{"formula": "EuGe2 (11-20) surface", "sg": "P6/mmm", "case": "d_slab = 11.0 Å", "xc": "GGA-PBE", "remark": "doubtful", "N(E) within ~0.2 eV of E_F [states/eV per atom]": 1.057, "spin polarization near E_F [%]": 55.24}
{"formula": "B33 ZrNi (010) surface", "case": "d_slab = 9.9 Å", "xc": "DFT-LDA", "N(E) within ~0.2 eV of E_F [states/eV per atom]": 0.912}
{"formula": "TlVO3 (010) surface", "sg": "Pbcm", "case": "d_slab = 5.5 Å", "xc": "GGA-PBEsol", "electron affinity [eV]": 4.01}
{"formula": "Sb2STe2", "case": "nanosheet", "xc": "PBE+D3(BJ)", "electron affinity [eV]": 4.23}
{"formula": "Sb2SeTe2", "sg": "R3m", "case": "sheet, 2 layers", "xc": "DFT-LDA", "remark": "doubtful", "electron affinity [eV]": 5.21}
{"formula": "K2TeO3", "sg": "P-3", "experimental value": "volume = 20.11 Å³/atom (diffraction)", "xc": "r²SCAN", "atomic volume [Å³/atom]": 20.1}
{"formula": "Ta2O5 (010) surface", "sg": "Cmmm", "case": "d_slab = 13.0 Å", "xc": "GGA-PBE", "remark": "doubtful: it includes the strain energy of another functional's geometry", "specific surface energy [J m-2]": 0.57}
{"formula": "CuPt-ordered In0.5Al0.5P (11-20) surface", "sg": "R3m", "case": "d_slab = 4.0 Å", "xc": "GGA-PBEsol", "ionization potential (IP) [eV]": 5.74}
{"formula": "ordered Ta0.5Nb0.5C", "sg": "P-6m2", "xc": "GGA-PBEsol", "cell parameter a [angstrom]": 3.683, "cell parameter along the c axis [angstrom]": 4.390}
{"formula": "ordered Ga0.5Al0.5N (110) surface", "sg": "P4/mmm", "case": "d_slab = 8.3 Å", "xc": "GGA-PBEsol", "calculated minimum direct band gap [eV]": 1.734}
{"formula": "inverse spinel Mg2TiO4", "sg": "Imma", "case": "Ag substituting for Mg (4-fold site), 1 in 8", "xc": "GGA-PBE", "remark": "doubtful", "calculated largest energy gap near the Fermi level [eV]": 1.659}
{"formula": "Si2GeC", "sg": "I212121", "xc": "GFN1-xTB (tight binding)", "bulk modulus B [GPa]": 118}